Crystal & Symmetry & Case & Functional & Remark & Result & expt. \\
\hline
SrZnBi2 & Cmcm & (001) surface & r²SCAN+rVV10 & - & E$_{surf}$ 0.40 J/m^2 & - \\
MnFe$_4$Si$_3$ & Im$\bar{3}$m, #229 & - & r2SCAN & - & maximum magnetic moment on an individual atom 2.76 μB; magnetization 0.42 T; unsigned degree of spin polarisation at E$_F$ 100 %; energy by which FM order is favored over the best competing order 61 meV per magnetic atom & MnFe4Si3 (alloy, P63/mcm): saturation moment per atom = 0.9523 μB (20 K, vibrating-sample magnetometry) \\
Sr$_2$Pt$_2$Cu & Immm, #71 & (001)-oriented surface & r2SCAN & - & E$_{surf}$ 0.71 J/m^2 & - \\
La$_2$MoN$_3$ & Immm, #71 & - & r2SCAN & - & optical transmission window width above the lowest-energy plasmon 0.00 eV; hyperbolic bandwidth 0.36 eV; chroma √(a*² + b*²) 11; color coordinate L* 69; a* value 4; b* (yellowness/blueness) 10 & - \\
Na$_3$TiF$_6$ & P2$_1$/c, #14 & - & r²SCAN+U, with HSE06's ε∞ & - & ω$_{max}$(Γ) with LO–TO splitting 606 1/cm; static birefringence 1.734 & - \\
chalcopyrite cadmium tin arsenide & - & - & HSE06 & - & p-type Fermi surface complexity factor calculated with the HSE06 hybrid functional 0.7; minimum effective mass of holes over all directions at the HSE06 level 0.25 m_0; maximum effective mass of holes over all directions with the HSE06 hybrid functional 0.43 m_0; smallest HSE06 direct gap between the top two valence bands near the band edge 0.05 eV; assured N$_v$*K* for holes (HSE06) 0.7; assured DOS mass m$_d$* for holes from HSE06 0.29 m_0 & - \\
NbCuSi$_2$ & P4/nmm, #129 & (112)-oriented surface & r2SCAN & - & E$_{surf}$ 2.00 J/m^2 & - \\
Pd$_8$Te & I4/mmm, #139 & - & r2SCAN & - & crystal density 11.60 g cm⁻³; formation energy with respect to competing phases 12 meV/atom; cohesive energy E$_c$ 4.02 eV/atom; D(E$_F$) 0.99 per eV per atom & - \\
ordered Mg$_{0.2}$Zn$_{0.8}$Se & I$\bar{4}$, #82 & - & a symmetry test for polarity (on r²SCAN's structure) & - & ideal switching field 0 MV/cm & - \\
Fe$_3$Co$_4$Ga & P4/mmm, #123 & - & r2SCAN & - & maximum magnetic moment on an individual atom 3.07 μB; magnetization 1.91 T; unsigned degree of spin polarisation at E$_F$ 80 %; energy by which FM order is favored over the best competing order 241 meV per magnetic atom & - \\
calcium stannate & Pnma, #62 & wavelength: 266, thickness: 1200, diameter: 40, bias: 3, gap: G0W0, bands: semilocal & AMSET (on r²SCAN's bands) & - & μ$_e$ in the photodiode 70.0 cm² V⁻¹ s⁻¹; hole mobility in the photodiode 3.3 cm² V⁻¹ s⁻¹ & - \\
BaZrN$_2$ & P4/nmm, #129 & - & r²SCAN+rVV10 & - & net magnetic moment μ 0.00 Bohr magnetons per atom & - \\
K$_3$GaO$_3$ & C2/m, #12 & - & r²SCAN, from the elastic constants & - & polycrystalline P-wave velocity V$_P$ 4.66 km s⁻¹; shear-wave speed in the polycrystal 2.41 km s⁻¹; elastic Debye temperature 301 K & - \\
tetradymite Bi$_2$Te$_2$S & - & - & QSGW with the vertex & - & E$_g$ (QSGW with vertex corrections) 0.68 eV; smallest direct gap in vertex-corrected quasiparticle self-consistent GW 0.68 eV & band gap = 0.22 eV (polycrystal, from the Seebeck coefficient against temperature) \\
HfZrTi$_2$As$_2$ & I4mm, #107 & - & r2SCAN & - & net magnetic moment μ 0.00 Bohr magnetons per atom & - \\
Sc$_8$CoCu$_2$ & C2/m, #12 & (201)-oriented surface & r2SCAN & - & E$_{surf}$ 1.33 J/m^2 & - \\
Y$_2$TeSe$_2$ & Immm, #71 & - & G0W0 with spin-orbit coupling & - & computed E$_g$ 2.50 eV & - \\
Mg$_8$Au$_6$Al & R$\bar{3}$, #148 & - & r2SCAN & - & K$_0$ 78 GPa & - \\
SrNdAlO$_4$ & I4mm, #107 & - & r2SCAN & - & K$_0$ 166 GPa & - \\
CsCl-type ruthenium aluminide & - & - & r2SCAN & - & crystal density 8.02 g cm⁻³; formation energy with respect to competing phases -74 meV/atom; cohesive energy E$_c$ 5.66 eV/atom; D(E$_F$) 0.77 per eV per atom & density = 7.95 g/cm³ (B2) \\
Li$_2$SnSeS$_2$ & Cmc2$_1$, #36 & - & HSE06+D3 & - & computed smallest direct band-gap energy E$_g$,dir 3.28 eV; crystal density 3.49 g cm⁻³; formation energy with respect to competing phases 33 meV/atom & - \\
iron(III) niobate & C2/m, #12 & - & HSE06 & without scattering by spins & κ$_{lat}$ (a axis, 300 K, HSE06 BTE) 7.59 W/m-K; HSE06-BTE κ$_l$ ∥ b at 300 K 10.75 W/m-K; c-axis lattice thermal conductivity at 300 K from the Boltzmann transport equation with HSE06 6.77 W/m-K; Tr(κ$_L$)/3 of the isotope-pure crystal at 300 K from the phonon Boltzmann equation with HSE06 8.41 W/m-K; largest eigenvalue of the κ$_l$ tensor at 300 K (HSE06 + BTE) 10.75 W/m-K & - \\
TbNbRu2 & Fm-3m & - & r2SCAN & - & average volume per atom 17.4 Å³ per atom & - \\
In4AsTe3 & I4/mmm & - & r²SCAN+rVV10 & - & computed E$_g$ 0.00 eV & - \\